formula & symmetry & system & theory & remark & volume [Å³ per atom] & observed \\
\hline
Ga3Ge & C2/m, No. 12 & - & PBE & - & 19.3 & - \\
In2GaAlAs4 & Pmm2 & +1% biaxial strain in the (100) plane & PBE & - & 26.9 & - \\
Al8Cu4AgIr3 & Cm, No. 8 & (100)-plane biaxial strain: -0.5% & PBE & - & 15.1 & - \\
ordered Si0.5Ge0.5 & Pm, No. 6 & - & GFN1-xTB (tight binding) & - & 23.1 & - \\
zinc germanium nitride & R3m, No. 160 & - & PBEsol & - & 11.5 & ZnGeN2 (Pna21): volume 11.40 Å³/atom (diffraction) \\
Hg6PbS7 & R3m, No. 160 & - & MACE-MPA-0 (machine-learned potential) & - & 28.3 & - \\
β-silicon nitride & P63/m, No. 176 & external pressure of 8 GPa & PET-MAD-S 1.6 (machine-learned potential) & - & 10.1 & Si3N4 (P63/m) at ambient pressure: volume 10.40 Å³/atom (295 K, diffraction) \\
Ti2S3Se & P3m1 & - & rev-vdW-DF2 & - & 20.0 & - \\
GdK3O3 & C2/m, No. 12 & - & PBE+U & - & 23.1 & - \\
chromium(II) fluoride & P21/c, No. 14 & uniaxial [100] strain of +2.25% & SevenNet-0+D3(BJ) (machine-learned potential) & doubtful: it relaxed to a cell whose proportions differ from the given one's by over 8% & 13.0 & unstrained CrF2 (P21/c): volume 12.96 Å³/atom (diffraction) \\
Nb3HfSi3Ge & Pm, No. 6 & uniaxial [010] strain of +0.5% & PBE & - & 16.3 & - \\
Si6GeSn5 & P3m1, No. 156 & (0001)-plane biaxial strain: -1% & PBE & - & 26.4 & - \\